* Zr$_4$SSe$_6$Te in P3m1: rev-vdW-DF2 formation energy -1.4 eV per atom
* B$_2$CSe in P3m1: PBE (remark: doubtful: it includes the strain energy of another functional's geometry) formation energy 0.3 eV per atom
* SnZn$_3$O$_4$ in Cm: PBE formation energy -1.2 eV per atom
* SbAuS3 in C2/c: r2SCAN formation energy -0.1 eV per atom
* ScAuSi in P$\bar{6}$m2: LDA formation energy -0.9 eV per atom
* HfN in P6$_3$/mmc: SCAN (remark: doubtful: it includes the strain energy of another functional's geometry) formation energy -1.9 eV per atom [experiment: HfN (NaCl type, Fm-3m): formation enthalpy = -369.4 kJ/mol]
* MoN in I4/mmm: LDA formation energy -0.7 eV per atom [experiment: MoN (phase not stated): formation enthalpy = -17 kcal/mol]
* LiCu$_7$O$_4$ in C2/m: PBEsol formation energy -0.6 eV per atom
* YAl$_2$InN$_4$ in P2/m: PET-MAD-S 1.6 (machine-learned potential) formation energy -1.1 eV per atom
* Na$_2$AgSbBr$_6$ in Fm$\bar{3}$m: PBEsol formation energy -0.9 eV per atom
* Nd$_3$CoB$_4$ in Immm: PBE formation energy 0.0 eV per atom
* TlGaSSe in P4/mmm: PBE formation energy -0.2 eV per atom
* K6CSe in P-6m2: PBEsol formation energy 0.3 eV per atom
* AlInGa2O6 in R3: LDA formation energy -2.3 eV per atom
* FeCoPtNi in Pmmm: r2SCAN (remark: doubtful: it includes the strain energy of another functional's geometry) formation energy -0.2 eV per atom
* MgB$_2$HfO$_6$ in R$\bar{3}$: MACE-MPA-0 (machine-learned potential) formation energy -3.0 eV per atom
* NaLaSn2O6 in I-42m: PBEsol formation energy -2.2 eV per atom
* MoWSe4 in P-6m2: SevenNet-l3i5 (machine-learned potential) (remark: doubtful: it includes the strain energy of another functional's geometry) formation energy -0.6 eV per atom
* CdMg$_3$STe$_3$ in Pmm2: PBE formation energy -0.9 eV per atom
* ScVAlAs in Pm: PBE (remark: doubtful: it includes the strain energy of another functional's geometry) formation energy -0.4 eV per atom
* TiTaWCo$_9$ in P4mm: MACE-MPA-0 (machine-learned potential) formation energy -0.2 eV per atom
* Li$_2$CoSe$_2$ in P$\bar{4}$m2: WC (remark: not the ground state; doubtful: it includes the strain energy of another functional's geometry) formation energy -0.7 eV per atom
* Sn$_2$Ti$_2$SSe$_7$ in P3m1: LDA (remark: doubtful: it includes the strain energy of another functional's geometry) formation energy -0.7 eV per atom
* TaHfWC$_3$ in I4mm: r2SCAN (remark: doubtful: it includes the strain energy of another functional's geometry) formation energy -0.6 eV per atom
* Cs$_2$AuBiI$_6$ in P4/mmm: revPBE (remark: doubtful: it includes the strain energy of another functional's geometry) formation energy -0.8 eV per atom
* EuGaSn in Cmcm: PBE+U formation energy -0.6 eV per atom
* MgRuSn4 in I4/mcm: PBEsol (remark: doubtful: it includes the strain energy of another functional's geometry) formation energy -0.2 eV per atom
* MnZnPI in Cm: PBE formation energy -0.2 eV per atom
* B2 NiAl in Pm$\bar{3}$m: PET-OMat-S (machine-learned potential) formation energy -0.7 eV per atom [experiment: formation enthalpy = -118.4 kJ/mol, or -0.6136 eV/atom (cubic, 298 K)]
* alpha-MoB$_2$ in P6/mmm: PBE formation energy -0.3 eV per atom [experiment: formation enthalpy = -96.2 kJ/mol (hexagonal, 298 K)]
* PtNi in R$\bar{3}$m: PW91 (remark: doubtful: it includes the strain energy of another functional's geometry) formation energy 0.0 eV per atom [experiment: PtNi (P4/mmm): formation enthalpy = -19 kJ/mol (298 K, calorimetry)]
* GaAl7P8 in R3m: PET-MAD-S 1.6+D3(BJ) (machine-learned potential) formation energy -0.7 eV per atom